First-principles data

ordered Mg0.625Cd0.125Zn0.25O [P4/mmm, no. 123], 10 GPa
functional: HSE06
lattice constant a: 3.006 Å
lattice parameter c: 16.89 Å
density: 5.359 g/cm³
avg. NN distance r_NN: 2.054 Å
shortest O–neighbor distance in the first coordination shell: 2.019 Å
maximum first-shell bond length around oxygen: 2.310 Å

Hf2SnSe5Te [Cm, no. 8]
functional: r2SCAN+D3(BJ)
lattice constant a: 14.50 Å
b: 3.818 Å
lattice parameter c: 9.155 Å
density: 6.794 g/cm³
avg. NN distance r_NN: 2.669 Å
angle between the a and c axes of the conventional cell: 105.7 deg

calcite-type magnesium carbonate, (0001) biaxial strain, ε = -1.5%
functional: PBEsol
lattice constant a: 4.579 Å
lattice parameter c: 15.07 Å
density: 3.070 g/cm³
avg. NN distance r_NN: 1.448 Å
shortest O–neighbor distance in the first coordination shell: 1.290 Å
maximum first-shell bond length around oxygen: 1.290 Å
experimental value: unstrained MgCO3 (R-3c): density 2958 kg/m³, or 2.958 g/cm³ (293 K); unstrained MgCO3 (magnesite, R-3c): a = 4.633, c = 15.016 Å

germanium(IV) sulfide (GeS2) [I-42d, no. 122], (001) biaxial strain, ε = +3%
functional: HSE06
lattice constant a: 5.904 Å
lattice parameter c: 8.748 Å
density: 2.979 g/cm³
avg. NN distance r_NN: 2.228 Å
shortest Ge–neighbor distance in the first coordination shell: 2.228 Å
maximum first-shell bond length around germanium: 2.228 Å
experimental value: unstrained GeS2 (I-42d): a = 5.48, c = 9.143 Å (diffraction); unstrained GeS2 (phase not stated): density 3.01 g/cm³